Task: estimate the GGA-PBEsol result for SnSrO$_3$ (Imma) ((001) plane strained biaxially by -1.5%).
Answer: E$_{strain}$ 5.549 meV/atom and average in-plane normal stress (+ tensile, − compressive) -4.301 GPa

Q: What does GGA-PBE give for In$_3$Ni$_3$Sr (Pmmn)?
A: The formation energy is -0.19 eV atom⁻¹.

Task: estimate the PET-MAD-S 1.6 (machine-learned potential) result for In4AsN3 (P-43m) (+2.25% uniaxial strain along [111], other dimensions held).
Answer: lowest zone-center optical phonon frequency (negative if imaginary) 90.80 cm⁻¹

Q: What does rev-vdW-DF2 give for Li6F5Br (P2/m) (at 2 GPa) (remark: doubtful)?
A: The harmonic mean of the directional hole effective masses is 0.568 mₑ.

Q: What does GGA-PBE give for LaSbTe (P4/nmm) ((110) plane strained biaxially by -1.6%)?
A: The volume per atom is 30.6 Å³ per atom.

Task: estimate the r²SCAN result for a sheet of Sn2CO2 (remark: without LO-TO splitting).
Answer: highest phonon wavenumber at q = 0 (without LO–TO splitting) 698 cm⁻¹

Task: estimate the AM05 result for FeTiSr$_2$O$_6$ (Fm$\bar{3}$m) (remark: doubtful).
Answer: volume per atom 11.1 Å³ per atom

Task: estimate the rVV10 result for Pb4SOSeTe (Pm).
Answer: volume per atom 30.0 Å³ per atom

Task: estimate the SevenNet-0 (machine-learned potential) result for AlAgGe$_2$O$_6$ (R$\bar{3}$).
Answer: elastic stiffness c11 242.1 GPa, elastic stiffness c12 88.87 GPa, elastic stiffness c13 21.46 GPa, elastic stiffness c33 78.01 GPa and elastic stiffness c44 -3.42 GPa

Task: estimate the revPBE result for ZnMgO$_2$ (P3m1).
Answer: volume per atom 12.7 Å³ per atom

Task: estimate the HSE06@PBE result for Nb2O5 (Pmmn).
Answer: theoretical band gap E$_g$ 4.15 eV
In the lab, Nb2O5 (phase not stated) shows a band gap of 3.4 eV (approximate).

Q: What does GGA-PBEsol give for BaB$_6$ (Pm$\bar{3}$m)?
A: The unit cell dimension a is 4.242 Å, the volumetric mass density is 4.398 g/cm3, the mean nearest-neighbour (NN) spacing is 1.933 Å, the min. B–1NN distance is 1.734 Å and the d$_{max}$ from B to its first coordination shell is 1.773 Å.
Experiment gives it a = 4.268 Å (cubic hexaboride) and a density of 4.36 g/cm³ (cubic, 289 K).

Q: What does r²SCAN+D3(BJ) give for MoReS2Se2 (P-6m2) (+1% biaxial strain in the (0001) plane)?
A: The N(E) within ~0.2 eV of E$_F$ is 0.554 states/eV per atom, the E$_{strain}$ is 2.001 meV/atom and the average in-plane normal stress (+ tensile, − compressive) is 1.498 GPa.

Task: estimate the GGA-PBEsol result for Ge$_2$Si (I4/mmm) (remark: doubtful: it includes the strain energy of another functional's geometry).
Answer: ΔE (vs. Pmn21 phase) 327.7 meV/atom

Q: What does GGA-PBE give for ZrVAl (Amm2)?
A: The formation energy is -0.28 eV atom⁻¹.

Task: estimate the GGA-PBE result for fluorite-type Sn$_2$Pt.
Answer: bulk modulus K 92 GPa

Task: estimate the GGA-PBEsol result for NbTaLi$_2$O$_6$ (R3).
Answer: theoretical lowest direct band-gap energy E$_{dir}$ 3.556 eV

Q: What does r²SCAN give for PdTe$_2$ (P$\bar{3}$m1) (under 4 GPa)?
A: The N(E) within ~0.2 eV of E$_F$ is 0.453 states/eV per atom, the avg. Fermi velocity v$_F$ is 7.113 10⁵ m/s and the melting point is 1125 K.
In the lab, PdTe2 (P-3m1) at ambient pressure shows a melting point of 1025 K.

Task: estimate the r²SCAN+rVV10 result for an ultrathin sheet of VYS$_6$ (isotropic in-plane strain of +1.2%).
Answer: theoretical band gap E$_g$ 0.00 eV

Q: What does r²SCAN give for Ti$_2$V$_2$Si$_3$Pd (Pm) (uniaxial [001] strain of +2%)?
A: The unit cell dimension a is 5.100 Å, the b is 3.571 Å, the cell length c is 6.454 Å, the volumetric mass density is 5.494 g/cm3, the mean nearest-neighbour (NN) spacing is 2.456 Å and the min. Pd–1NN distance is 2.351 Å.

Task: estimate the GGA-PBE result for GaScN$_2$ (P3m1) (keeping the ScAlN$_2$ lattice).
Answer: mean nearest-neighbour (NN) spacing 1.976 Å and ⟨d⟩ from the Ga site to its 4 NNs 1.986 Å

Task: estimate the GGA-PBEsol result for ZnCdTe$_2$ (P3m1).
Answer: theoretical lowest direct band-gap energy E$_{dir}$ 0.711 eV

Task: estimate the r²SCAN result for PdNi2 (P-3m1).
Answer: net spin moment 0.62 μB/atom

Task: estimate the GGA-PBE result for VTiP$_2$ (Imm2).
Answer: volume per atom 14.5 Å³ per atom

Task: estimate the DFT-LDA result for an ultrathin sheet of WNbS$_2$Se$_2$ (remark: doubtful).
Answer: electron work function 6.03 eV

Q: What does GGA-PBEsol give for a sheet of NbS2Br2?
A: The in-plane ⟨Y$_{2D}$⟩ is 47.36 N/m.

Task: estimate the PBE0@PBE result for ZnSiO$_3$ (Ibam).
Answer: theoretical band gap E$_g$ 6.09 eV

Task: estimate the GGA-PBE result for ZnAl (Cm) (+0.5% biaxial strain in the (001) plane).
Answer: theoretical band gap E$_g$ 0.00 eV

Task: estimate the GGA-PBE result for SnSiO$_4$ (C222$_1$) (uniaxial [100] strain of +0.8%) (remark: without LO-TO splitting).
Answer: highest phonon wavenumber at q = 0 (without LO–TO splitting) 1023 cm⁻¹

Task: estimate the DFT-LDA result for Al$_2$PSb (R3m) ((0001) plane strained biaxially by -0.5%) (remark: without LO-TO splitting).
Answer: highest phonon wavenumber at q = 0 (without LO–TO splitting) 422 cm⁻¹

Task: estimate the GGA-PBEsol result for InBSb2 (R3m).
Answer: N(E) within ~0.2 eV of E$_F$ 0.224 states/eV per atom and avg. Fermi velocity v$_F$ 4.495 10⁵ m/s

Task: estimate the PBE+D3(BJ) result for V2Mo2O11 (R-3m) (-0.5% uniaxial strain along [0001]).
Answer: mean lateral strain ε$_{lat}$ 0.059 %